Calculated properties

Task: estimate the PBE+D3(BJ) result for MgCdS2 [R-3m] (at 8 GPa).
Answer: calculated band gap 1.5 eV

Q: What does AM05 give for Rb2NiTe2 [Immm] (+1% uniaxial strain along [010])?
A: The calculated band gap is 0.2 eV.

Q: What does PBE+D3 give for the lead mercury sulfide PbHg4S5 [Imm2, orthorhombic] (+2% biaxial strain in (100), no Poisson relaxation)?
A: The calculated band gap is 0.7 eV.

Experiment gives LaNbO4 (monoclinic fergusonite, C2/c) a band gap of 4.35 eV (powder, UV-vis diffuse reflectance).
Task: estimate the HSE06@PBE result for LaNbO4 (lanthanum niobate) [Cmmm, orthorhombic].
Answer: calculated band gap 3.9 eV

Task: estimate the PBE result for GeSi5C6 [P31m, trigonal].
Answer: calculated band gap 2.4 eV

Task: estimate the revPBE result for a sheet of ReSTe.
Answer: calculated band gap 0.0 eV

Q: What does r²SCAN give for Zn2SSe [P3m1] (+3% biaxial strain in the (0001) plane)?
A: The calculated band gap is 2.0 eV.

Q: What does HSE06@PBE give for Ca4Te3Se [Pm-3m, cubic]?
A: The calculated band gap is 2.5 eV.

Task: estimate the LDA result for the tin zinc sulfide SnZnS2 [Pm, monoclinic].
Answer: calculated band gap 0.0 eV

Task: estimate the PBE result for the hafnium nickel silicide Hf3Ni2Si3 [Cmcm, orthorhombic] (biaxial ε∥ = +1%, (001) plane).
Answer: calculated band gap 0.0 eV

Q: What does r²SCAN+D3(BJ) give for Hf2ZrS2Se4 [Cm] (at 2 GPa)?
A: The calculated band gap is 0.7 eV.

Task: estimate the LDA result for SnPbO2 [P4mm] (-1.5% biaxial strain in the (001) plane).
Answer: calculated band gap 0.4 eV

Task: estimate the LDA result for the platinum palladium nickel silicide PtPdNi2Si4 [Pm, monoclinic] (biaxial ε∥ = -2%, (010) plane).
Answer: calculated band gap 0.0 eV

Q: What does HSE06@PBE give for the strontium hafnium tin oxide Sr2HfSnO6 [C2/m, monoclinic] (biaxial ε∥ = -1%, (001) plane)?
A: The calculated band gap is 5.7 eV.

In the lab, YN (Fm-3m) shows a band gap of 1.5 eV.
Q: What does r²SCAN+rVV10 give for zinc-blende yttrium mononitride?
A: The calculated band gap is 2.5 eV.

As measured, ZrO2 (phase not stated) has a band gap of 5.8 eV.
Task: estimate the LDA result for orthorhombic-I ZrO2 [Pbca].
Answer: calculated band gap 3.5 eV

Q: What does optB88-vdW give for SnSiO4 [I41md, tetragonal]?
A: The calculated band gap is 2.2 eV.

Task: estimate the PBE0 result for TiSiO4 (titanium orthosilicate) [F-43m, cubic] (at 4 GPa).
Answer: calculated band gap 6.7 eV

Q: What does LDA give for Al4Te2SeS [P3m1, trigonal] (at 1 GPa)?
A: The calculated band gap is 0.6 eV.

Task: estimate the vdW-DF-cx result for the hafnium titanium niobium nitride HfTiNbN3 [P-3m1, trigonal].
Answer: calculated band gap 0.0 eV

Q: What does PBEsol give for CoNiGeSi [P21, monoclinic] (uniaxial strain ε = +1% along [010])?
A: The calculated band gap is 0.0 eV.

Experimentally, unstrained GaAs0.5Sb0.5 (alloy, F-43m) has a band gap of 0.81 eV.
Q: What does B3LYP give for CuAu-ordered Ga2SbAs [P-4m2, tetragonal] (biaxial ε∥ = +0.75%, (100) plane) (remark: doubtful: the run may have ended in a false, metastable or unconverged electronic or spin state)?
A: The calculated band gap is 0.2 eV.

Q: What does HSE06@PBE give for NaAgB2Se4 [I422] (at 8 GPa)?
A: The calculated band gap is 1.7 eV.

Task: estimate the PBE result for intermetallic IrCo2 [P-3m1, trigonal] (uniaxial strain ε = +1.2% along [0001]) (remark: not the ground state).
Answer: calculated band gap 0.0 eV

Task: estimate the PBEsol result for cubic tetranickel nitride (biaxial ε∥ = -1%, (110) plane).
Answer: calculated band gap 0.0 eV

Task: estimate the HSE06@PBE result for SnGe3Si2N8 [Pm, monoclinic] (biaxial ε∥ = +0.8%, (001) plane).
Answer: calculated band gap 3.5 eV

Task: estimate the PBEsol result for the mercury zinc selenide HgZnSe2 [P3m1, trigonal] (uniaxial strain ε = +1.2% along [1-100]).
Answer: calculated band gap 0.0 eV

Task: estimate the r²SCAN result for the magnesium scandium gallium carbide MgScGaC2 [P-4m2, tetragonal].
Answer: calculated band gap 0.6 eV

Task: estimate the AM05 result for intermetallic SrCaBi [I4/mmm, tetragonal].
Answer: calculated band gap 0.0 eV

Q: What does HSE06+D3(BJ) give for InGaPAs [P3m1] (at 2 GPa)?
A: The calculated band gap is 0.8 eV.

Task: estimate the HSE06@PBE result for cubic potassium hexachlorotellurate.
Answer: calculated band gap 3.2 eV

Task: estimate the HSE06@PBE result for BaSb2O6 (barium antimonate) [P-31m, trigonal] (biaxial ε∥ = -1.2%, (11-20) plane).
Answer: calculated band gap 4.7 eV